First-principles data

| crystal | symmetry | system | method | remark | calculated E_gap [eV] | measured |
|---|---|---|---|---|---|---|
| La3MgN | Pm-3m | - | r²SCAN | - | 0.00 | - |
| CsGeB3O7 | Pna2_1 | - | HSE06 | - | 6.72 | band gap = 5.76 eV |
| NiYF5 | C2/c | - | r²SCAN+U | - | 5.27 | - |
| Mg3Nb2O8 | C2/c | - | r²SCAN+U | - | 4.33 | - |
| Ti5Sr4Si4O22 | C2/m | - | r²SCANh | - | 3.33 | - |
| ordered Bi2Te2.5Se0.5 | C2/m | - | HSE06 | without spin-orbit coupling | 0.06 | - |
| Na2EuGeS4 | I-42m | - | HSE06 | - | 2.60 | - |
| baddeleyite-type NbON | P2_1/c | start: HSE06 | G₀W₀@HSE06 with spin-orbit coupling | - | 2.81 | NbON (P21/c): band gap = 2.1 eV (film) |